DFT results

Q: What does r²SCAN give for Li3RuH7 [P4_2/mnm]?
A: The distance to the next valence band is 0.00 eV.

Q: What does r²SCAN give for ZrMn2CP [Cmcm]?
A: The plasma frequency is 2.19 eV, the rms Fermi velocity is 2.11 ×10⁵ m/s, the resistivity times mean free path is 24.4 ×10⁻¹⁶ Ω m², the lowest plasma frequency is 1.60 eV, the highest plasma frequency is 2.67 eV and the resistivity times mean free path along best axis is 16.8 ×10⁻¹⁶ Ω m².

Task: estimate the r²SCAN result for Ca2BiTaO6 [R-3].
Answer: electron density of states mass 1.0 m_e, effective density of conduction states at 300 K 2.5e+19 per cm³, distance to the next conduction band 0.88 eV, hole mass 0.68 m_e, hole density of states mass 0.87 m_e and effective density of valence states at 300 K 2e+19 per cm³

Q: What does r²SCAN give for V6IrGa [Pm-3]?
A: The interband ε2 (3 eV) is 18 and the interband ε2 (5 eV) is 12.

Q: What does HSE06 give for MoTe2 [P-6m2]?
A: The theoretical least direct gap is 1.43 eV, the theoretical band gap with spin-orbit coupling is 1.17 eV and the theoretical least direct gap with spin-orbit coupling is 1.25 eV.
Experimentally, MoTe2 (phase not stated) has a band gap of 1.0 eV (layer-type structure). Experimentally, MoTe2 (P63/mmc) has a smallest direct gap of 1.03 eV (room-temperature photoluminescence).

Task: estimate the r²SCAN result for VNi3Zn2 [P4/mmm].
Answer: mean Bader charge (V) 0.88 e, mean Bader charge (Ni) -0.43 e and mean Bader charge (Zn) 0.20 e

Q: What does r2SCAN+rVV10 give for AuNbS3 [P2_1/m]?
A: The energy above hull is 83 meV/atom, the cohesive energy is 4.67 eV/atom, the density is 6.06 g/cm³ and the formation energy with spin-orbit coupling is -0.699 eV/atom.

Task: estimate the r2SCAN+U shifted to the HSE06 gap result for Ba2Co(BO3)2 [C2/m].
Answer: refractive index at long wavelengths 1.82, electronic permittivity 3.31, refractive index at 589 nm 1.84, birefringence at long wavelengths 0.090, birefringence at 589 nm 0.096 and Abbe number 54